Task: estimate the BLYP result for KBaP (space group F-43m, cubic).
Answer: enthalpy of formation -0.94 eV/atom

Q: What does r²SCAN give for CsKUBr6 (space group F-43m, cubic)?
A: The mean atomic volume is 37.6 Å³ per atom.

Task: estimate the WC result for Nb2Pt (space group I4/mcm, tetragonal).
Answer: theoretical bandgap 0.00 eV
In the lab, Nb2Pt (P42/mnm) shows a band gap of 0 eV (a metal, no gap).

Q: What does PBEsol give for Ag4Cl2IBr (space group Fmm2, orthorhombic)?
A: The total-energy difference E − E(ordered I-4) is 1.741 meV atom⁻¹.

Q: What does HISS give for Fe2CoB2 (space group P4/mbm, tetragonal)?
A: The theoretical bandgap is 0.00 eV.

Task: estimate the r²SCAN result for LiAgSc2Se4 (space group I-4).
Answer: B_0 40 GPa

Task: estimate the r²SCAN result for VWCN (space group P3m1).
Answer: theoretical density 11.18 g cm⁻³, nearest-neighbor distance averaged over all atoms 2.089 angstrom, unit-cell edge length a 2.948 angstrom, lattice constant c 10.30 angstrom and ⟨d_NN⟩ (V site, 6-fold coordination) 2.093 angstrom

Q: What does rev-vdW-DF2 give for NTe (space group Cmcm, orthorhombic) (P21/c symmetry prior to optimization)?
A: The DOS within ~0.4 eV of E_F is 0.240 states/eV per atom, the shear modulus (VRH average) is 19.62 GPa, the E_Hill is 50.41 GPa, the energy difference ΔE with respect to the Cmcm phase is 0.47 meV atom⁻¹ and the isotropic Poisson ratio (VRH) is 0.285.

Q: What does TM give for IrBO3 (space group R-3c) (remark: doubtful)?
A: The harmonic mean of the directional hole effective masses is 2.006 m0.

Task: estimate the HSE12s result for USb2 (space group Pnma, orthorhombic).
Answer: total magnetic moment per atom 0.69 μB per atom

Q: What does PBEsol give for RhGe (space group F-43m)?
A: The mean atomic volume is 20.1 Å³ per atom.
When RhGe (Pnma) is measured, the volume is 15.01 Å³/atom (diffraction).

Task: estimate the HSE06@PBE result for Ta2O5 (space group Pbam, orthorhombic) (uniaxial [100] strain of +1%).
Answer: theoretical smallest direct gap 4.847 eV
Measurements on unstrained Ta2O5 (Amm2) find a band gap of 4.0 eV (powder, diffuse reflectance).